Task: estimate the r²SCAN result for YEu in P3̄m1.
Answer: V/N 36.9 Å³/atom

Q: What does HSE give for Y2ScN3 in C2/m?
A: The calculated band-gap energy is 1.00 eV.

Task: estimate the r2SCAN+rVV10 result for Cu₂C₃S₃ in P1̄.
Answer: enthalpy of formation 0.03 eV atom⁻¹

Q: What does r2SCAN+rVV10 give for perovskite-type Rh₃GdB?
A: The enthalpy of formation is -0.79 eV atom⁻¹.

Task: estimate the a hybrid's calculation of manganese's light (HSE06 ΔSCF on r2SCAN+U's structure, scaled to measurement) result for BeZnSi₂N₄ in I4̄.
Answer: E_em(Mn²⁺) 1.952 eV

Q: What does band alignment in G0W0 (on r2SCAN's bands) give for the (01-15) surface of α-GeTe in R3m?
A: The G0W0 ionization potential is 5.09 eV, the EA (G0W0) is 4.35 eV, the G0W0 valence band offset (hole barrier) from CdTe at the most stable surface is -1.20 eV, the limiting energy barrier from CdTe calculated with one-shot GW is -1.20 eV and the ΔE_c relative to CdTe (G0W0, most stable surface) is 0.14 eV.
As measured, GeTe (R3m) has an electron affinity of 4.2 eV (2e+20 carriers per cm³, from Al-Al2O3-GeTe junction, tunnelling).

Task: estimate the r2SCAN+rVV10 result for InSbSe in Pnma.
Answer: enthalpy of formation -0.46 eV atom⁻¹

Q: What does r2SCAN+rVV10 give for ReKO₄ in I4₁/a?
A: The shear modulus is 16 GPa and the elastic modulus (E) is 40 GPa.